Calculated properties

* In$_4$As$_3$P system at a strain level of −1 percent: PBEsol energy relative to the constituent binaries 4.3 meV per atom
* F/Si$_2$Ge$_1$/H at a hole density of 2×10¹³ cm⁻²: LDA (charged gate) Stark-effect gap shift ΔE$_g$ -66 meV
* tetragonal CsPt$_2$Ge$_2$ (cesium platinum germanide) [I4/mmm]: PBE enthalpy of formation -0.45 eV per atom
* trigonal TiSi$_2$N$_4$ [P$\bar{3}$m1]: HSE06 calculated E$_{gap}$ 1.59 eV
* orthorhombic Th$_2$VN$_3$ (thorium vanadium nitride) [Immm]: r2SCAN mean atomic volume 14.8 Å^3/atom
* rhombohedral Tl$_7$Sm$_6$SnSe$_{14}$ (thallium samarium tin selenide) [R$\bar{3}$]: HSE06 (remark: 4f levels left out) calculated E$_{gap}$ 0.35 eV
* orthorhombic TiIrGe (titanium iridium germanide) [Pnma]: r2SCAN mass per unit volume 11.37 g/cm^3, decomposition energy ΔE$_d$ (compound minus competing phases) -74 meV per atom, cohesive energy 6.01 eV per atom, Fermi-level density of states 0.77 per eV per atom
* Be3N2 [Ia-3]: r2SCAN calculated E$_{gap}$ 3.99 eV; vs measured: Be3N2 (Ia-3): band gap = 3.8 eV (film, ellipsometry)
* trigonal intermetallic Co$_2$NiGa$_3$ [P$\bar{3}$m1]: PBE maximum atomic magnetic moment μ$_{max}$ 0.66 μB, magnetization 0.23 T, absolute spin polarisation at the Fermi level 25 %, lowest energy among non-FM spin configurations, referenced to FM 27 meV per magnetic atom
* monoclinic Ba$_2$Bi$_2$O$_5$ (barium bismuth oxide) [C2/c]: r2SCAN+rVV10 mass per unit volume 7.24 g/cm^3, cohesive energy 4.73 eV per atom
* orthorhombic intermetallic ScCoNi [Imma], (101)-oriented surface: RPBE (remark: on (101), nearest to Ni and Sc) dissociative adsorption barrier of gas-phase N$_2$ (RPBE) 0.21 eV
* tetragonal intermetallic Y$_5$Pd$_2$Cd [I4/mcm], H$_{\mathrm{i}}$: r2SCAN interstitial hydrogen binding energy 1.21 eV, lattice volume expansion due to a single hydrogen interstitial -0.2 Å3, net spin moment change of the simulation cell after inserting one hydrogen atom -1.33 μB